Simulation summary

CaSn3PbS5 [Imm2] by vdW-DF3-opt1 (remark: doubtful: it includes the strain energy of another functional's geometry) => excess enthalpy over a mechanical mixture of Immm CaPb$_4$S$_5$ and Immm CaSn$_4$S$_5$ -0.058 meV atom⁻¹
Mg4ZnCdO6 [C2/m] by r2SCAN => average distance d$_{avg}$ from Cd to the 6 nearest atoms 2.275 Å, average distance d$_{avg}$ from Zn to the 6 nearest atoms 2.189 Å
full-Heusler Ba$_2$AuSb, +4.5% biaxial strain in the (001) plane by PBEsol on HSE06 bands + SOC => isotropic average of the electron mobility at room temperature 239.2 cm²/(V s), electron mobility μ$_n$ (avg. in strained plane, T = 300 K) 290.4 cm²/(V s), out-of-plane component of the electron mobility μ$_n$ under in-plane strain (300 K) 136.6 cm²/(V s), one-third of the trace of the hole mobility tensor at room temperature 63.61 cm²/(V s), hole mobility at room temperature averaged over directions in the strained plane 38.77 cm²/(V s), out-of-plane hole mobility at room temperature (normal to the strain plane) 113.3 cm²/(V s)
TiAlC$_2$ [P3m1, #156], on the lattice of WAlC2 by PBEsol+SOC => net magnetization 0.00 μB per atom
Zr$_4$VCr$_3$Ge$_4$ [C2/m, #12] by r²SCAN+rVV10 (remark: doubtful) => E$_{form}$ -0.58 eV per atom
K4Pd2S5O [Cm] by PBEsol (remark: doubtful) => average electronic part of the relative permittivity 9.422, n$_∞$ (orientational average) 3.070
Ba$_2$N$_2$H [C2/c, #15] by vdW-DF2 => lowest q = 0 optical phonon frequency ν$_{opt}$ (minus sign if imaginary) 60.08 cm-1
AgNaSn$_2$Br$_6$ [R3, #146] by SevenNet-0 (machine-learned potential) => E$_{form}$ -0.96 eV per atom
BaCuGa$_2$ [R$\bar{3}$m, #166] by vdW-DF3-opt2 => D(E) averaged from about 0.2 eV below to about 0.2 eV above E$_F$ 0.736 states/eV per atom, Fermi velocity averaged over the Fermi surface 4.655 10⁵ m/s
LaTiBN [P4/nmm, #129] by MACE-MPA-0 (machine-learned potential) => volume per atom 14.6 Å3/atom
LiAgGa2S4 [I-42m], -1.2% biaxial strain in the (001) plane by r2SCAN => lowest q = 0 optical phonon frequency ν$_{opt}$ (minus sign if imaginary) 59.66 cm-1
zinc-blende CdTe [F-43m] by LDA => volume per atom 33.5 Å3/atom [measured: volume 34.01 Å³/atom (diffraction)]
Ba$_4$SeTe$_3$ [Pmmm, #47], -0.8% biaxial strain in the (001) plane by r²SCAN+D4 => static dielectric constant 12.1
CsPdO6I [P312] by r2SCAN => calculated energy gap 2.02 eV
La$_2$Y$_2$PSbBi$_2$ [P2/m, #10], -2.4% biaxial strain in the (100) plane by PBEsol => D(E) averaged from about 0.2 eV below to about 0.2 eV above E$_F$ 0.189 states/eV per atom, ΔE vs. the undeformed cell 9.743 meV atom⁻¹, avg. in-plane stress (+ = tension) -2.189 GPa
BaCu2Al [R-3m] by MS2 => calculated energy gap 0.00 eV
AlGa2P2Sb [Cm], +1% biaxial strain in the (100) plane by r2SCAN => calculated direct band gap 1.214 eV
RbBrCl2 [R-3m] by r2SCAN => lowest q = 0 optical phonon frequency ν$_{opt}$ (minus sign if imaginary) 58.85 cm-1, average electronic part of the relative permittivity 3.152, n$_∞$ (orientational average) 1.775, birefringence Δn (n$_e$ − n$_o$) 0.581
Ti$_2$Pt$_2$GeSi [R3m, #160] by WC => E$_{form}$ -0.91 eV per atom
Sc3RuAg2 [P4/mmm], +2% uniaxial strain along [001], other dimensions held by HSE06 => D(E) averaged from about 0.2 eV below to about 0.2 eV above E$_F$ 0.523 states/eV per atom, ΔE vs. the undeformed cell 2.972 meV atom⁻¹, σ$_{uniaxial}$ (tensile > 0) 2.570 GPa
CsCaSb [P4/nmm, #129] by PET-OMat-S+D3(BJ) (machine-learned potential) => volume per atom 41.9 Å3/atom
Sr2ScAgO4 [P4/mmm] by CAM-B3LYP => calculated direct band gap 6.381 eV
Y$_2$FeZnC [P4/mmm, #123], +3.6% uniaxial strain along [110], other dimensions held by HSE06 => lowest q = 0 optical phonon frequency ν$_{opt}$ (minus sign if imaginary) 55.59 cm-1
Ac4N2Se3 [C2/m] by r2SCAN => electron effective mass 0.88 m₀